sX-LDA run on orthorhombic CdHg2Se2Te [#36], (110) facet, 6.6 Å thick finished: EA = 4.30 eV
MACE-MPA-0 (machine-learned potential) run on hexagonal intermetallic Y3Pt2AuZn3 [#189], (10-10) facet, 18.9 Å thick finished: surface formation energy = 1.27 J m⁻²
r2SCAN run on rhombohedral indium gallium zinc oxide InGaZnO4 [#160], Ge atom occupying a Zn lattice site, on 1 of 4 sublattice sites finished: theoretical maximum bandgap in the neighbourhood of the Fermi energy = 1.204 eV, theoretical gap between the highest occupied and lowest unoccupied levels = 0.762 eV [experiment: undoped InGaZnO4 (R-3m): band gap 3.27 eV (powder, optical gap)]
PET-OMat-S+D3(BJ) (machine-learned potential) run on Na2SrCoO4 [I-4], (100) surface, 11.4 Å film finished: surface formation energy = 0.88 J m⁻²
r2SCAN run on orthorhombic intermetallic LaCo2Ga5 [#71], (100) facet, 7.9 Å thick finished: surface formation energy = 1.38 J m⁻²
HSE06 run on tetragonal intermetallic Cu8Ni4In3Sn [#107] finished: theoretical energy gap = 0.00 eV
LDA run on HfTiPt2Se8, Nb substituting for Pt (site 1 of 2) in a sheet, 1 in 4 (remark: doubtful: the moment doesn't fit the electron count, so bands are partly filled on this k-mesh) finished: cell spin magnetic moment = 0.778 Bohr magnetons, largest local spin magnetic moment μ_spin = 0.236 Bohr magnetons
PBEsol run on trigonal cobalt sulfide CoS [#164], Bi atom occupying a Co lattice site, on 1 of 18 sublattice sites finished: average DOS within approximately ±0.4 eV of the Fermi level = 0.873 states/eV per atom, spin polarization near the Fermi level = -0.69 %, largest local spin magnetic moment μ_spin = 0.435 Bohr magnetons
PET-OMat-S (machine-learned potential) run on hexagonal gadolinium palladium silicide GdPd2Si3 [#191] finished: Voigt–Reuss–Hill shear modulus = 40.40 GPa, polycrystalline Young's modulus (Hill) = 108.4 GPa, single-crystal elastic constant C11 = 174.9 GPa, single-crystal elastic constant C12 = 98.36 GPa, single-crystal elastic constant C13 = 59.72 GPa, single-crystal elastic constant C33 = 246.9 GPa
LDA run on trigonal InAl3P2Sb2 [#156], (11-20) facet, 4.2 Å thick finished: EA = 3.90 eV
optPBE-vdW run on orthorhombic barium bismuth oxide BaBi2O6 [#70] (remark: doubtful: it includes the strain energy of another functional's geometry) finished: heat of formation = -1.50 eV per atom
SCAN run on In2TeS4 [I4/m] finished: effective mass of electrons = 0.31 m_e
PBEsol run on trigonal GaPbIO6 [#149] finished: effective mass of electrons = 0.48 m_e
PET-MAD-S 1.6 (machine-learned potential) run on rhombohedral intermetallic Ca4Mg3 [#148], neutral missing Ca atom (next to 2 Ca and 6 Mg), Ca-rich case, periodic cell with 28 atoms finished: defect formation enthalpy ΔH_f = 0.76 eV
HSE06 run on trigonal intermetallic TiNiAl2 [#156], Au atom occupying a Ni lattice site, on 1 of 9 sublattice sites finished: energy of substitution = 0.40 eV
TASK run on InAl2As3 [P1], P substituting for As (site 6 of 6), 1 in 12 finished: theoretical maximum bandgap in the neighbourhood of the Fermi energy = 2.229 eV, theoretical gap between the highest occupied and lowest unoccupied levels = 2.229 eV